Calculated properties

compound, space group, system, measured, theory, remark, result
HfPbSe₃, P-1, -, -, r2SCAN+rVV10+SOC, -, formation enthalpy -1.0 eV per atom
Sr₄SbAs, Cmcm, -, -, GGA-PBEsol, -, calculated energy gap 0.0 eV
In₂Al₂P₃Sb, Pmm2, -, -, GGA-PBEsol, doubtful, low-frequency dielectric constant 13
Li₃Te, Pm-3m, cell parameters taken from Ag₃Te, -, r2SCAN meta-GGA, doubtful, average Fermi velocity 7.437 10⁵ m/s
HfSc₂Zn, P4/mmm, cell parameters taken from MgSc₂Hf, -, r2SCAN meta-GGA, -, ab-plane electron-phonon resistivity at 300 K 67.83 μΩ·cm; phonon-limited resistivity along the c axis at 300 K 139.0 μΩ·cm; total EPC strength λ 0.635; electron MFP at 300 K 2.271 nm
WMo₃O₁₂, Cm, -, -, vdW-DF, -, atomic volume 15 A^3/atom
PbGeCl₂I₂, P-1, cell parameters taken from SnPbCl₂I₂, -, rVV10, -, lowest zone-centre optic mode frequency (negative when imaginary) 27.37 cm-1
RhNiAs, F-43m, -, -, r2SCAN meta-GGA, -, intrinsic resistivity at 300 K 14 μΩ·cm
orthorhombic PbCsBr₃, -, "under uniaxial strain of +1.6% in the [010] direction, other dimensions fixed", -, GGA-PBEsol, -, lowest zone-centre optic mode frequency (negative when imaginary) 18.12 cm-1; mean high-frequency relative permittivity 4.036; zero-frequency electronic refractive index (directional average) 2.009
TaW3Mo3Al, R3, -, -, PET-OMAD-S (machine-learned potential), -, formation enthalpy 0.0 eV per atom
In₂Pd, I4/mcm, -, -, SevenNet-l3i5 (machine-learned potential), without LO-TO splitting, ω_max(Γ) 166 cm-1
Y4P3Sb, Cmmm, on the lattice of Y4As3Sb, -, GGA-PBEsol, -, calculated energy gap 0.0 eV
K2Te5, C2/m, -, -, HSE06 hybrid DFT, -, calculated energy gap 0.7 eV
PbIrZrLi, F-43m, -, -, PET-MAD-S 1.6 (machine-learned potential), -, longitudinal wave velocity of the polycrystalline aggregate 3.959 km s⁻¹; transverse acoustic velocity vT in polycrystalline form 1.898 km s⁻¹; Debye characteristic temperature from elastic data 244.1 K
YBaSe₂F, P4/mmm, under biaxial strain of -2% in the (001) plane, -, rev-vdW-DF2, -, atomic volume 26 A^3/atom
2H-MoTe₂, P6₃/mmc, uniaxial strain ∥ [1-100]: -0.5%, "MoTe2 (P63/mmc): smallest direct gap = 1.06 eV (roughly, as the A exciton's energy, at an unstated temperature, by spectroscopic ellipsometry, on exfoliated multilayer flakes)", HSE06 hybrid DFT, -, "calculated direct gap Eg,dir 1.425 eV"
BeHg₄S₄Te, Imm2, -, -, r2SCAN meta-GGA, -, density of electronic states g(E) within roughly 0.2 eV on either side of the Fermi level 0.084 states/eV per atom
TiAgCuFr₂S₄, C222, -, -, r2SCAN+D3(BJ)-ATM, -, lowest zone-centre optic mode frequency (negative when imaginary) 24.36 cm-1; mean high-frequency relative permittivity 4.969; zero-frequency electronic refractive index (directional average) 2.229
MgPbS2, C2/m, -, -, GGA-PBEsol, -, lowest zone-centre optic mode frequency (negative when imaginary) 39.05 cm-1; mean high-frequency relative permittivity 9.461; zero-frequency electronic refractive index (directional average) 3.076
NaRb₂CsF₄, Imm2, -, -, PBE0, -, "calculated direct gap Eg,dir 7.655 eV"
MgNaP, P4/nmm, -, -, GGA-PBEsol, -, calculated energy gap 1.6 eV
BiAgOSe, P4/nmm, under biaxial strain of -1.5% in the (110) plane, "unstrained BiAgOSe (P4/nmm): band gap = 0.96 eV (powder, optical characterization)", MN12-SX, -, calculated energy gap 1.2 eV
Ti2FeIr2PdAl2, P-4m2, -, -, r2SCAN meta-GGA, -, atomic volume 14 A^3/atom
Hg₃K₃Rb₃Te₂Se, Imm2, under 1 GPa pressure, -, r2SCAN meta-GGA, -, calculated energy gap 2.3 eV